Simulation summary

PBEsol predicts that monoclinic In₂Ag₂Au₇ in C2/m has a formation energy from the elements of -0.07 eV per atom.

PBEsol+DMFT predicts that monoclinic PdCoZr₄P₂ in Pm has a calculated energy band gap of 0.00 eV.

rVV10 predicts that thiourea (CH₄N₂S) in Pnma (under an applied pressure of 4 GPa) (remark: doubtful) has a hole effective mass (harmonic mean over directions) of 1.015 m0.

HSE06 predicts that PdAl2 in Fm-3m (-1.5% biaxial strain in the (110) plane, other dimensions held) has an electronic DOS in a window of about ±0.2 eV centered on the Fermi energy of 0.322 states/eV per atom, a mean magnitude of the group velocity on the Fermi surface of 12.52 10⁵ m/s, an energy relative to the unstrained structure of 6.820 meV atom⁻¹ and an average in-plane stress (tensile positive) of -4.369 GPa.

r²SCAN predicts that HfZrSn2As2 in I-4m2 has a ρ of 8.425 g/cm^3, an average nearest-neighbor distance of 2.787 Å, a unit-cell edge length a of 7.823 Å and a c of 16.93 Å.

optPBE-vdW gives trigonal LuY₃La₂O₉ in P3m1 a calculated energy band gap of 4.06 eV.

r2SCAN+rVV10 gives monoclinic ReMoTiSe₆ in Cm a cell volume per atom of 20.8 Å³ per atom.

HSE06 gives H-type lanthanum disilicate (+1.6% strain along [010], no Poisson relaxation) a calculated energy band gap of 6.79 eV.

PBEsol gives monoclinic Ge₂Sn₂S₃Te in Cm a formation energy from the elements of -0.30 eV per atom.

LDA predicts that hexagonal InIr₂Y in P6₃/mmc (with the lattice vectors of YNi₂In) has a calculated energy band gap of 0.00 eV.

SCAN gives rhombohedral NiCoHfSi₃ in R3m (ε_biax = +1.5% in the (0001) plane) an electronic DOS in a window of about ±0.2 eV centered on the Fermi energy of 0.341 states/eV per atom.

PET-MAD-S 1.6 (machine-learned potential) predicts that monoclinic Ba₂ZnAsBi in P2₁/m (ε_biax = -1% in the (010) plane) has an energy relative to the unstrained structure of 1.235 meV atom⁻¹ and an average in-plane stress (tensile positive) of -0.546 GPa.

HSE12 gives orthorhombic AlCu₃Nb in Cmcm (-0.75% [001] uniaxial strain) an electronic DOS in a window of about ±0.2 eV centered on the Fermi energy of 0.331 states/eV per atom.

PBEsol predicts that K4HgP2 in R-3m (+1% biaxial strain in the (11-20) plane) has a cell volume per atom of 35.4 Å³ per atom. In experiments on unstrained K4HgP2 (R-3m), the volume is 35.78 Å³/atom (diffraction).

r²SCAN gives tetragonal IrV₇ in I4/mmm a formation energy from the elements of -0.31 eV per atom.

revTPSS predicts that TaCrIr6 in P4/mmm has an optical reflectance for 589 nm light of 62.08 %, a k at 589 nm of 4.143, an optical constant n at 193 nm of 1.034 and a k at 193 nm of 2.234.

PET-OMat-S (machine-learned potential) gives tetragonal InScLa₂N in P4/mmm (remark: without LO-TO splitting) a highest optical phonon frequency at Γ of 328 cm-1.

r²SCAN predicts that rhombohedral Nb₂Ta₂SiC₂ in R3m (R3m configuration, 29% heteroatomic pairs) has an electronic DOS in a window of about ±0.4 eV centered on the Fermi energy of 0.570 states/eV per atom and an energy difference ΔE with respect to the R3m arrangement having 43% dissimilar-atom pairs of -7.521 meV atom⁻¹.

HSE06+D3(BJ) predicts that triclinic C₆H₂B₂Cl₂Se₄ in P1̄ ((001) plane strained biaxially by -3%, remaining dimensions unchanged) has a conduction-band effective mass of 1.14 m0.

PBEsol predicts that Cd2Sn3O8 in C2/m has a conduction-band effective mass of 0.21 m0.

SevenNet-0+D3(BJ) (machine-learned potential) gives orthorhombic ZrGeO₄ (zirconium germanate) in Cmmm a K_0 of 205 GPa. In experiments on ZrGeO4 (I41/a), the bulk modulus is 238 GPa.

EAM (force field) gives orthorhombic FeCo₅ in Cmmm a cell volume per atom of 11.2 Å³ per atom.

r2SCAN+rVV10 gives monoclinic C₆H₉BrN₂Se₂ in C2/c (remark: doubtful: it includes the strain energy of another functional's geometry) a formation energy from the elements of -0.03 eV per atom.

PBEsol predicts that tetragonal BiNi₄Ag₄ in I4/mmm has a polycrystalline transverse sound velocity of 1.881 km/s and a Debye temperature from elastic constants of 256.4 K.